{"compound": "Pu2 S2 Se1", "space_group": "Immm", "method": "HSE06", "calculated band gap [eV]": 1.96}
{"compound": "C₁₂H₁₄Cl₈N₂Sb₂", "space_group": "P1̄", "method": "r²SCAN+rVV10", "calculated band gap [eV]": 1.70}
{"compound": "Be1 La3 S7 Sc1", "space_group": "P6₃", "method": "HSE06", "calculated band gap [eV]": 1.96}
{"compound": "Au1 La1 Sb1", "space_group": "P3m1", "method": "r²SCAN+rVV10", "calculated band gap [eV]": 0.00}
{"compound": "CrVWO6", "space_group": "P-31c", "method": "HSE06", "calculated band gap [eV]": 2.05}
{"compound": "Co2 Fe4 Si1 Sn1", "space_group": "P4̄m2", "method": "r²SCAN", "calculated band gap [eV]": 0.00}
{"compound": "Ca6 F1 Ge2 N1", "space_group": "Fm3̄m", "method": "GW (G₀W₀@r²SCAN)", "calculated band gap [eV]": 1.00}
{"compound": "Pb1 Se3 Tl4", "space_group": "I4/mcm", "method": "HSE06", "calculated band gap [eV]": 0.07, "experiment": "Pb1 Se3 Tl4 (tetragonal, P4/ncc): band gap 0.34 eV (single crystal, ellipsometry / UV-vis diffuse reflectance)"}
{"compound": "CePd2Sn2", "space_group": "P21/m", "method": "r²SCAN", "calculated band gap [eV]": 0.00}
{"compound": "Mg1 Se3 Zn2", "space_group": "Cc", "method": "HSE06", "calculated band gap [eV]": 2.79}
{"compound": "PdSiSeS2", "space_group": "C2/m", "method": "HSE06", "calculated band gap [eV]": 2.22}
{"compound": "Cr1 Er1 O4", "space_group": "I4₁22", "method": "HSE06", "remark": "4f levels left out", "calculated band gap [eV]": 1.95}